Simulation summary

Task: estimate the r²SCAN result for Ca2Zn4In3Al (space group P-4m2).
Answer: cell volume per atom 21.6 Å3/atom

Q: What does r²SCAN give for Sr2NiRh3Ga4 (space group P-4m2)?
A: The cell volume per atom is 18.6 Å3/atom.

Task: estimate the r²SCAN result for Mg4AuSn3 (space group P4/mmm).
Answer: cell volume per atom 22.0 Å3/atom

Task: estimate the r²SCAN result for Sc4Pt3Cu (space group R-3m).
Answer: cell volume per atom 17.5 Å3/atom

Q: What does r2SCAN+rVV10 give for RbTcH2Cl8 (space group P-1)?
A: The cell volume per atom is 24.8 Å3/atom.

Q: What does r2SCAN+U give for CoPt2O6 (space group P-31m)?
A: The cell volume per atom is 10.7 Å3/atom.

Q: What does r²SCAN give for Sr2MgPd2 (space group C2/m)?
A: The cell volume per atom is 26.3 Å3/atom.

Experimentally, Ni5Ga3 (Cmmm) has a volume of 11.92 Å³/atom (diffraction).
Task: estimate the r²SCAN result for Ni5Ga3 (space group Cmmm).
Answer: cell volume per atom 11.5 Å3/atom

Task: estimate the r²SCAN result for Ca(BF4)F (space group C2/c).
Answer: cell volume per atom 15.3 Å3/atom

Measurements on Ba2Co2ClF7 (P21/m) find a volume of 15.86 Å³/atom (diffraction).
Q: What does r2SCAN+U give for Ba2Co2ClF7 (space group P21/m)?
A: The cell volume per atom is 15.9 Å3/atom.

Task: estimate the r2SCAN+U result for Cs2PdPu3O12 (space group R-3).
Answer: cell volume per atom 17.8 Å3/atom

Q: What does r²SCAN give for Ti13Rh8Al9 (space group R3m)?
A: The cell volume per atom is 15.4 Å3/atom.